{"formula": "bcc Pb", "xc": "r²SCAN+D3(BJ)", "volume [Å³ per atom]": 30.2, "experiment": "Pb (Fm-3m): volume = 30.33 Å³/atom (diffraction)"}